DFT results

crystal, space group, system, theory, remark, result, experimental value
AlC2Ti3 MAX phase, -, "gold dopant on an aluminum site (AuAl), 1 out of 8", r2SCAN+rVV10, -, D(E) averaged from about 0.4 eV below to about 0.4 eV above E_F 0.332 states/eV per atom, -
Hf4STe9Zr, -, "neutral tellurium-site vacancy (VTe) (site 7 of 9) in a sheet, relative to the pure elements, supercell of 30 atoms", HSE, doubtful: it includes the strain energy of another functional's geometry, E_form 2.82 eV, -
PdSi2Y3Zn3, P-62m, -, PET-OMat-S (machine-learned potential), -, C44 67.70 GPa; VRH Poisson's ratio 0.255; isotropic aggregate V_P 5.011 km s⁻¹; transverse wave speed c_T in a polycrystalline solid 2.873 km s⁻¹; Debye temperature from elastic constants 353.6 K, -
Al3FeZr2, R-3m, "neutral iron-site vacancy (VFe), 24 atoms per supercell", r²SCAN, -, spin polarization near E_F 6.70 %; maximum site-projected spin moment 2.635 μ_B, -
KNaGdTaO5, P4/nmm, "N substituting for O (6-fold site), 1 in 20", GGA-PBEsol, -, a 5.637 Å; cell parameter along the c axis 8.287 Å; average distance from the dopant site to its nearest neighbor 1.904 Å; per-atom volume change ΔV/V_0 0.747 %, -
BaIrNiZn, R3m, "gallium dopant on a zinc site (GaZn), 1 out of 8", GGA-PBEsol, -, energy of substitution -0.53 eV, -
ZrPd4Zn5, P4/mmm, -, LDA, -, D(E) averaged from about 0.4 eV below to about 0.4 eV above E_F 0.433 states/eV per atom, -
Ba3Cr2S6, R-3c, "cesium dopant on a barium site (CsBa), 1 out of 12", r2SCAN+rVV10, not the ground state; doubtful: it includes the strain energy of another functional's geometry, energy of substitution 3.23 eV, -
B2Pt6Y, P-31m, "gallium dopant on a boron site (GaB), 1 out of 6", PET-OMAD-S (machine-learned potential), -, energy of substitution 1.63 eV, -
Au2Ga2Mg2Zr, C2/m, -, GGA-PBEsol, -, D(E) averaged from about 0.4 eV below to about 0.4 eV above E_F 0.410 states/eV per atom, -
(0001) Bi2Se3 surface, R-3c, d_slab = 9.7 Å, HSEsol, -, computed minimum direct band gap 1.415 eV, "bulk Bi2Se3 (tetradymite, R-3m): band gap 0.27 eV (298 K)"
Sc2CuGa2, P4/mbm, "neutral Ga-on-Sc antisite, 30-atom cell, from the pure elements", GGA-PBEsol, -, E_form 1.41 eV, -
SSiY2, I41/amd, -, LAK, -, D(E) averaged from about 0.4 eV below to about 0.4 eV above E_F 0.170 states/eV per atom, -
MoNiO4, Cmcm, -, GGA-PBEsol, without LO-TO splitting, maximum zone-center phonon frequency (no LO-TO splitting) 907 1/cm, "MoNiO4 (C2/m): highest zone-centre phonon 961.7 cm⁻¹ (single crystal, 295 K, Raman spectroscopy)"
AlGaSe3, Cmc21, -, r2SCAN+D3(BJ), -, m_h* (harmonic average over directions) 0.635 m0, -
Sc2ZrN3, Immm, "(001) surface, 9.5 Å film", HSE12s, -, D(E) averaged from about 0.2 eV below to about 0.2 eV above E_F 0.309 states/eV per atom, -
Sc8CAs3S3, R-3m, "Ge substituting for As, 1 in 6", GGA-PBEsol, -, energy of substitution 1.32 eV, -
Ti6CN2O3, P-1, "neutral Ti vacancy (next to 1 C, 2 N and 3 O), 36-atom cell, from the pure elements", HSE, doubtful: it includes the strain energy of another functional's geometry, E_form 1.43 eV, -
AlO6Sc2V, R3, -, TASK, -, maximum site-projected spin moment 1.928 μ_B, -
Co2Ga3Ti3, P-62m, -, r2SCAN+rVV10, -, D(E) averaged from about 0.2 eV below to about 0.2 eV above E_F 0.447 states/eV per atom, -
AgPd2Sn4, R-3m, "antimony dopant on a tin site (SbSn) (10-fold site), 1 out of 16", optPBE-vdW, doubtful: it includes the strain energy of another functional's geometry, energy of substitution 0.15 eV, -
BiBr6HgRb, P312, "neutral fluorine in an interstitial position (F_i), 27 atoms per supercell", ωB97X, -, computed E_gap (HOMO-LUMO) 5.791 eV; net magnetic moment of the simulation cell (spin only) 1 μ_B; maximum site-projected spin moment 0.332 μ_B, -
(11-20) La4N2O surface, R-3m, d_slab = 3.6 Å, HSE, doubtful: it includes the strain energy of another functional's geometry, surface formation energy 0.50 J m⁻², -
211 MAX phase AlCNb2, -, "calcium dopant on a niobium site (CaNb), 25% Ca-doped", r2SCAN+SOC, -, D(E) averaged from about 0.4 eV below to about 0.4 eV above E_F 0.505 states/eV per atom, -
LaNiSiN, P4/nmm, "(100) surface, 5.7 Å film", r²SCAN, -, D(E) averaged from about 0.2 eV below to about 0.2 eV above E_F 0.446 states/eV per atom, -
(1 1 0) Au3Pt surface, Pmmm, d_slab = 7.0 Å, r2SCAN+SOC, -, E_vac − E_F 5.35 eV, -
Fe2Sc4SiGe3, Cm, -, r²SCAN, -, volume 17.3 Å^3/atom, -
Si7Zr10, P-31m, "gallium dopant on a silicon site (GaSi) (6-fold site), 1 out of 21", MACE-MPA-0 (machine-learned potential), -, energy of substitution 0.85 eV, -
(1 1 0) Al2CaZn2 surface, P4/nmm, d_slab = 6.2 Å, GGA-PBEsol, -, E_vac − E_F 3.83 eV, -
Cs4MgP2, R-3m, -, WC, -, formation energy -0.46 eV per atom, -
Zn2SiO4, I-42d, -, HSE, -, computed largest gap near E_F 4.740 eV; computed E_gap (HOMO-LUMO) 4.740 eV, "Zn2SiO4 (willemite, R-3): band gap 5.4 eV"
TeZn, -, "phosphorus dopant on a zinc site (PZn), 1 out of 16", r²SCAN, doubtful: the cell's symmetry or starting geometry may have kept it from a lower structure, energy of substitution 3.73 eV, -